Computed values

Ba3Cu2Fe2O5Se2 (space group I4/mmm) by r²SCAN + spin-orbit coupling => magnetocrystalline anisotropy energy per unit volume -0.26 MJ/m³, magnetocrystalline anisotropy (MCA) -0.19 meV per magnetic atom
C11H8Br2 (space group P21) by r²SCAN+rVV10 => average C Bader charge -0.03 e, average H Bader charge 0.08 e
amorphous Ta2O5, Ag on Ta's site, mean over sites by hybrid DFT (HSE06) (remark: this method missed its lab check; a learned potential made the glass) => vertical CTL (-3 → -4) vs. VBM 3.87 eV, vertical defect level below E$_{c}$, charge state -3 to -4 1.01 eV, vertical CTL (-4 → -3) vs. VBM 1.20 eV, vertical defect level below E$_{c}$, charge state -4 to -3 3.68 eV
V$_{2}$Al$_{3}$ (space group C2/m) by DFT (r2SCAN) => ΔE$_{hull}$ 68 meV/atom
TaRhAuZn (space group P4mm) by DFT (r2SCAN) => main component V$_{zz}$ of the EFG tensor at Au -8.57 ×10²¹ V/m², Au-site field-gradient asymmetry parameter 0.00, magnitude of the Au quadrupole coupling constant 113 MHz, highest Au NQR frequency 56.7 MHz
U$_{2}$Cu$_{4}$As$_{5}$ (space group I4/mmm) by DFT (r2SCAN) => 6d-projected local density of states at the Fermi level per eV per uranium atom 0.21, 5f-projected local density of states at the Fermi level per eV per uranium atom 1.30, 3d-projected local density of states at the Fermi level per eV per copper atom 0.13, 4s-projected local density of states at the Fermi level per eV per arsenic atom 0.016, 4p-projected local density of states at the Fermi level per eV per arsenic atom 0.29
rock-salt yttrium antimonide (space group Fm$\bar{3}$m) by revTPSS => lattice parameter a 6.164 Å; vs experiment: a = 6.165 Å (diffraction)
Ca$_{3}$Ce$_{2}$NpN$_{6}$ (space group C2/m) by DFT (r2SCAN) => Bader volume averaged over Ca sites 12.6 Å³, Bader volume averaged over Ce sites 16.7 Å³, Bader volume averaged over Np sites 17.1 Å³, Bader volume averaged over N sites 16.4 Å³
Ac$_{3}$Re$_{2}$O$_{10}$ (space group C2/m) by r²SCAN shifted to the HSE06 gap => direct absorption coefficient at 589 nm 11 per μm
Mg$_{2}$ZnN$_{2}$ (space group I4/mmm), $\mathrm{Zn_{N}}$ defect by r²SCAN with HSE06 band edges (remark: further charges may be stable) => (2+/+) CTL below the CBM 0.27 eV, (+/0) CTL above the VBM 1.29 eV
indium gallium zinc oxide (space group R3m), $\mathrm{Ta_{Ga}}$ defect by r²SCAN with HSE06 band edges (remark: further charges may be stable) => (+/0) CTL above the VBM 2.98 eV
Y$_{4}$RhSn (space group C2/c) by DFT (r2SCAN) => density of states at the Fermi level 0.74 per eV per atom, bare Sommerfeld coefficient 10.50 mJ/(mol K²)